How well do first-principles methods describe Cs3(HSeO4)(SeO4) (P21/m)?

Volume. Measurements give 18.91 Å³/atom (diffraction) and 18.88 Å³/atom (diffraction). Calculations give 19.52 Å³/atom with r2SCAN.